Simulation summary

formula  space group  case  theory  remark  result  experimental value
cubic Mg2Sn  -  -  r²SCAN  -  formation energy -0.26 eV per atom  formation enthalpy = -18.3 kcal/mol (298 K)
Heusler GaNi2Ti  Fm-3m  -  vdW-DF3-opt2  -  lattice constant a 5.850 Å  a = 5.88 Å (diffraction)
La2ZrS5  Pnma  -  PBE+D3  -  formation energy -2.12 eV per atom  -
geikielite (MgO3Ti)  -  -  HSE  -  lattice constant a 5.041 Å; lattice constant c 13.876 Å  a = 5.054, c = 13.898 Å (ilmenite, ceramic, hexagonal setting, X-ray diffraction)
orthorhombic FeO3Y  -  -  optB86b-vdW  -  spin moment of Fe 3.49 μB  -
Si2Zr  Cmcm  -  PBE+D3  -  formation energy -0.77 eV per atom  formation enthalpy = -159 kJ/mol (C49, 298 K)
monazite LaO4P  -  -  PET-MAD (a learned potential that was trained on r2SCAN), at its own relaxed structure and not DFT's  -  volume 12.8 Å³ per atom  volume = 12.79 Å³/atom (diffraction)
wurtzite SZn  -  based on the r2SCAN crystal structure  HSE  -  calculated band gap 3.44 eV  band gap = 3.91 eV (2H, 2 K, gap at Gamma)
Cr3Si  Pm-3n  -  revPBE  -  net magnetic moment 0.00 μB per atom  -
La3Ni  Pnma  -  LDA  -  lattice constant a 6.906 Å; lattice constant b 9.849 Å; lattice constant c 6.352 Å  -
AgCs2F4  Cmce  -  HSE06+D3  -  lattice constant a 14.102 Å; lattice constant b 6.451 Å; lattice constant c 6.451 Å  -
pyrite-type MnTe2  Pa-3  -  PBE+D3  D3 may have made this false  formation energy -0.25 eV per atom  formation enthalpy = -125.6 kJ/mol